Compound & Space group & Case & expt. & Theory & Result \\
\hline
monoclinic Fe$_{2}$Co$_{5}$Ni$_{5}$ intermetallic & C2/m, no. 12 & - & - & PBEsol & magnetization M 1.37 μ_B/atom \\
orthorhombic PbHg$_{3}$S$_{2}$Se$_{2}$ & Pmm2, no. 25 & Aem2 configuration & - & HSE06 & computed E$_{g}$ 1.28 eV \\
trigonal ZrI$_{2}$ (zirconium iodide) & P$\bar{3}$m1, no. 164 & - & - & r2SCAN+D3(BJ) & mass density 6.134 g/cc; mean nearest-neighbour (NN) spacing 2.951 Å; lattice parameter a 3.772 Å; lattice constant c 7.581 Å; shortest interatomic distance involving Zr 2.951 Å \\
monoclinic ordered TiSi$_{0.75}$Ge$_{0.25}$ & P2/m, no. 10 & - & - & LDA & computed E$_{g}$ 0.00 eV \\
CH2As4 & P1 & - & - & r2SCAN+D3(BJ) & volume per atom 19.0 Å³ per atom \\
monoclinic ordered Si$_{0.5}$Sn$_{0.5}$ & Cm, no. 8 & -1% biaxial strain parallel to (001) & - & r2SCAN & computed E$_{g}$ 0.00 eV \\
V2AlC MAX phase & P63/mmc & - & formation enthalpy -188 kJ/mol, or -0.488 eV per atom (give or take 0.037, at 298 K, from a reaction's equilibrium temperature) & PBEsol & formation energy -0.58 eV atom⁻¹ \\
Sn8S3Se4Te & P4/mmm & - & - & SCAN+rVV10 & volume per atom 26.5 Å³ per atom \\
orthorhombic ScSe$_{3}$ (scandium selenide) & Cmcm, no. 63 & -1.2% axial strain in the [010] direction & - & r2SCAN+D3(BJ) & volume per atom 20.7 Å³ per atom \\
orthorhombic LiCu$_{2}$TaSeS$_{3}$ & Imm2, no. 44 & - & - & MACE-MPA-0 (machine-learned potential) & bulk elastic modulus 23 GPa \\
triclinic Al$_{4}$NP$_{2}$Sb & P1, no. 1 & - & - & HSE06 & computed E$_{g}$ 0.00 eV \\
copper zinc titanium sulfide Cu2ZnTiS4 & #82 & - & - & PBEsol & elastic stiffness c33 109.5 GPa; elastic stiffness c44 26.90 GPa; VRH Poisson's ratio 0.387; polycrystalline longitudinal sound velocity 5.302 km s⁻¹; transverse sound velocity v$_{t}$ of the polycrystalline aggregate 2.277 km s⁻¹; Debye temperature derived from elastic moduli 290.5 K \\